Computed values

| formula | symmetry | case | experiment | method | remark | result |
|---|---|---|---|---|---|---|
| Zn | #191 | - | Zn (P63/mmc): volume 15.21 Å³/atom (diffraction) | r²SCAN+rVV10 | - | atomic volume 16.5 Å³/atom |
| GeNbO4 | #1 | - | - | DFT (r2SCAN) | - | atomic volume 11.8 Å³/atom |
| ZnGaAlAs2S | P3m1 | - | - | hybrid DFT (HSE06) | - | formation enthalpy -0.67 eV/atom |
| PtTi2Te4 | #10 | - | - | r²SCAN+rVV10 | - | crystallographic density Dx 7.22 g/cm3; formation energy ΔEcp relative to the most competing phases 87 meV per atom; atomization energy per atom 4.42 eV/atom; DOS(EF) 0.50 per eV per atom |
| FeAl | #11 | - | - | DFT (r2SCAN) | not an altermagnet | maximum spin polarization of the current over all directions 0.00 %; maximum altermagnetic spin splitting 0.00 eV; avg. altermagnetic splitting ΔE_avg 0.000 eV |
| ZnSiN2 | P41212 | - | - | DFT (r2SCAN) | - | crystallographic density Dx 4.75 g/cm3; formation energy ΔEcp relative to the most competing phases 46 meV per atom; atomization energy per atom 4.85 eV/atom |
| Cs2LiCu3F12 | R-3m | - | - | hybrid DFT (HSE06) | - | theoretical band gap Eg 2.99 eV |
| MnGaSi | #51 | - | - | DFT (r2SCAN) | - | formation enthalpy -0.17 eV/atom |
| MnGaAl2As4 | #121 | (114) face | - | DFT (r2SCAN) | - | γ_surf 0.75 J/m² |
| Mg3Al3N5 | #7 | - | - | hybrid DFT (HSE06) | - | formation enthalpy -1.15 eV/atom |
| ThTcCo | #74 | double counting: fixed, kelvin: 300 | - | PBEsol+DMFT at 300 K with a fixed double counting, paramagnetic | - | band gap of the paramagnetic state from DMFT 0.0 eV; ratio of the DMFT effective mass to the band mass 1.60; DMFT-calculated electronic heat capacity coefficient per f.u. 16.3 mJ/(mol K²); largest long-lived local moment along one axis in paramagnetic DMFT 0.40 μB; largest single-axis instantaneous local moment from dynamical mean-field theory 1.74 μB |
| LaSc2N3 | #1 | - | - | DFT (r2SCAN) | - | crystallographic density Dx 5.33 g/cm3; formation energy ΔEcp relative to the most competing phases 91 meV per atom; atomization energy per atom 6.26 eV/atom |
| Al3Si4Sb3 | P21 | - | - | r²SCAN+rVV10 | - | atomic volume 25.9 Å³/atom |
| RbBC8 | #189 | - | - | r²SCAN+rVV10 | - | formation enthalpy -0.09 eV/atom |
| ScMoN2 | #115 | - | - | DFT (r2SCAN) | - | net magnetic moment μ 0.00 μB/atom |
| GeB2Se5 | P42/mcm | - | - | r²SCAN+rVV10 | - | atomic volume 24.3 Å³/atom |